| compound | symmetry | system | functional | remark | result | experiment |
|---|---|---|---|---|---|---|
| Ti3AlC2 | P63/mmc | +3% uniaxial strain along [11-20] | PBE | - | cell parameter along the c axis 18.56 Å; mass density 4.139 g/cm^3; mean nearest-neighbour distance 2.229 Å; shortest bond length from C to its first coordination sphere 2.069 Å; distance from C to its farthest first-shell neighbor 2.228 Å; mean lateral strain ε_lat -0.537 % | unstrained Ti3AlC2 (312 MAX phase, P63/mmc): density = 4.2 g/cm³; unstrained Ti3AlC2 (MAX phase (312), P63/mmc): c = 18.56 Å (powder XRD) |
| Ti₂InN MAX phase | - | -2.25% uniaxial strain along [11-20] | SevenNet-0 (machine-learned potential) | - | V/N 14.4 A^3/atom | - |
| HgZn₃S₄ | #156 | +1% biaxial strain in the (10-10) plane | Stillinger-Weber (force field) | - | V/N 21.3 A^3/atom | - |
| CuMnO2 | P4/mmm | - | PBE | - | mass density 5.934 g/cm^3; mean nearest-neighbour distance 2.055 Å; lattice parameter along the a axis 2.907 Å; cell parameter along the c axis 4.984 Å; Cu-site bond length averaged over the 6 nearest neighbours 2.201 Å | CuMnO2 (crednerite, C2/m): density = 5.46 g/cm³ (calculated from X-ray cell) |
| K₂OsCl₄Br₂ | #44 | at 1 GPa | PBEsol | - | lattice parameter along the a axis 6.927 Å; lattice parameter b 9.607 Å; cell parameter along the c axis 6.879 Å; mass density 4.135 g/cm^3; mean nearest-neighbour distance 2.597 Å; shortest bond length from Os to its first coordination sphere 2.318 Å | - |
| β-MoGe₂ | #139 | +1% biaxial strain in the (001) plane, other dimensions held | PET-OMat-S (machine-learned potential) | - | lowest zone-centre optic mode frequency (negative when imaginary) 162.7 cm-1 | - |
| CsNaH₂O₂ | #6 | - | HSE06@PBE | - | calculated E_gap 4.20 eV | - |
| SnSi₂C₃ | #119 | -2.4% biaxial strain in the (001) plane | LDA | doubtful | reciprocal of the direction-averaged inverse hole effective mass 0.478 mₑ | - |
| Hf₃NbO₈ | #221 | -3% biaxial strain in the (001) plane | r²SCAN | - | calculated E_gap 0.00 eV | - |
| CoRu₃Si₄ | #6 | -1.5% uniaxial strain along [100] | PBE | - | net magnetic moment μ 0.07 μ_B/atom | - |
| LaScSi₂O₇ | #5 | - | r²SCAN | - | enthalpy of formation -3.44 eV per atom | - |
| BiSbTe₃ | #160 | - | r²SCAN+D3(BJ) | without LO-TO splitting | maximum zone-center phonon frequency (no LO-TO splitting) 165 cm-1 | BiSbTe3 (alloy, R-3m): highest zone-centre phonon = 155.5 cm⁻¹ (Raman) |